According to PBEsol, AgSnBi2Te4 (P2/m) (at 2 GPa) has an atomic volume of 28.9 Å^3/atom.
At the HSE06+D3 level, C6H5BrN2 (#2) (at 2 GPa) shows an atomic volume of 10.9 Å^3/atom.
According to PBEsol, Fe2Pr2O3Se2 (#139) (remark: doubtful) has a density of states within about 0.2 eV of the Fermi energy of 2.173 states/eV per atom.
At the PBEsol level, intermetallic FeCo7 (#225) shows a density of states within about 0.2 eV of the Fermi energy of 1.056 states/eV per atom, a spin polarization P close to the Fermi level of -67.38 % and a largest local magnetic moment (spin contribution) of 2.482 Bohr magnetons.
At the SevenNet-l3i5 (machine-learned potential) level, intermetallic Co3AgCu4 (#25) shows a G_VRH of 50.77 GPa, an E_Hill of 138.0 GPa, a ν (Hill average) of 0.359, a polycrystalline longitudinal sound velocity of 5.035 km s⁻¹, a vt (polycrystal) of 2.363 km s⁻¹ and an elastic Debye temperature θD of 343.1 K.
At the PET-MAD-S 1.6 (machine-learned potential) level, vacancy-ordered double perovskite Cs2TeI6 shows an E_form of -1.12 eV per atom.
According to HSE06+D3(BJ), PtN2O2 (#166) has a computed band gap of 3.29 eV.
At the LDA level, Cd2LuYP2O2 (#10) shows a computed band gap of 0.50 eV.
At the PBEsol level, Sr2Au3AlGa4 (P-4m2) shows an atomic volume of 20.7 Å^3/atom.
At the r2SCAN level, ordered Si0.5Ge2.5N4 (#6) (shear strain of +1.8% between the [001] and [010] directions) shows an E_strained − E_unstrained of 0.959 meV/atom and a tangential stress of 1.422 GPa.
According to r2SCAN, AgH2OCl (#51) has an elastic Debye temperature θD of 163.0 K.
According to GFN1-xTB (tight binding), the tungsten molybdenum selenide WMo2Se6 (#187) (biaxial ε∥ = +1.5%, (0001) plane) (remark: doubtful: it relaxed to a cell whose proportions differ from the given one's by over 8%) has a harmonic average of the effective mass of holes over crystal directions of 0.682 m0, an E_strained − E_unstrained of 4.528 meV/atom and an average in-plane normal stress (+ tensile, − compressive) of 2.346 GPa.
At the LDA level, Re5S2Se4Te4 (#156) shows a density of states within about 0.4 eV of the Fermi energy of 0.686 states/eV per atom.
According to SG4, Al3InP2Sb2 (#35) has a polycrystalline longitudinal sound velocity of 5.086 km s⁻¹, a vt (polycrystal) of 2.740 km s⁻¹ and an elastic Debye temperature θD of 309.4 K.
At the r2SCAN level, RuCaSrBaO6 (#216) (remark: not the ground state) shows a density of states within about 0.2 eV of the Fermi energy of 0.441 states/eV per atom, a spin polarization P close to the Fermi level of 100 % and a largest local magnetic moment (spin contribution) of 1.206 Bohr magnetons.
According to r2SCAN-L, BaCa3O4 (Cmmm) (at 1.5 GPa) has an atomic volume of 15.4 Å^3/atom.
At the PBEsol level, the silver iron gallium telluride AgFe2GaTe4 (#39) (remark: not the ground state) shows an E_form of 0.11 eV per atom.
According to r2SCAN, the gallium aluminum phosphide Ga2AlP3 (#8) (remark: doubtful) has a me* of 0.29 m0.
At the PBEsol level, the neptunium rhodium germanide NpRh2Ge2 (#139) shows an E_form of -0.48 eV per atom.
At the RS-DDH level, Zn4InGaO7 (P63/mmc) shows a computed smallest direct gap of 3.132 eV.
At the M06-SX level, Cs2MoI6 (P-3m1) shows a net magnetic moment μ of 0.22 μ_B/atom.
At the GW (G0W0@HSE06) level, MgZnSe2 (R3m) shows a computed smallest direct gap of 3.373 eV.
According to PBEsol, Be2HgSeTe2 (#21) has an atomic volume of 21.7 Å^3/atom.
According to r2SCAN, CaFeIrGe2 (I-4m2) (+1.5% biaxial strain in the (100) plane, other dimensions held) has a net magnetic moment μ of 0.56 μ_B/atom.
According to LDA (VWN), the chromium platinum phosphide CrPt5P (#123) (↑↑↓ spin order) has a net magnetic moment μ of 0.14 μ_B/atom.
According to PBEsol+U, NiRbO6I (#149) (at 1.5 GPa) has an atomic volume of 14.8 Å^3/atom.
According to HSE06, the lanthanum ruthenium silicide LaRuSi2 (#63) has a computed band gap of 0.00 eV.
At the LAK level, the manganese gallium germanide MnGaGe (#129) (NM calculation) shows a computed band gap of 0.00 eV.
At the r2SCAN level, the magnesium zinc oxide MgZn2O3 (#156) shows a computed band gap of 1.70 eV. Measurements on MgZn2O3 (alloy, P63mc) find a band gap of 3.99 eV (film, optical transmission).
According to r2SCAN+D3(BJ), C7H8P4Te (#4) has an average first-shell bond length around the P site of 1.806 Å.
At the r2SCAN level, Hf2CrNi (P4/mmm) (on the lattice of Hf2CrPt) shows a density of states within about 0.2 eV of the Fermi energy of 1.010 states/eV per atom, a mean carrier speed at the Fermi energy of 2.968 10⁵ m/s, a spin polarization P close to the Fermi level of -29.39 %, a G_VRH of 42.01 GPa, an E_Hill of 111.6 GPa and a C11 of 179.5 GPa.
At the r2SCAN level, MgZrN2 (P3m1) shows an atomic volume of 12.7 Å^3/atom.